SnS (space group P3m1, trigonal) was studied in optB88-vdW (remark: doubtful: it relaxed to a cell whose proportions differ from the given one's by over 8%), where its cell volume per atom equals 27.5 Å3/atom. In the lab, SnS (Pnma) shows a volume of 24.54 Å³/atom (diffraction).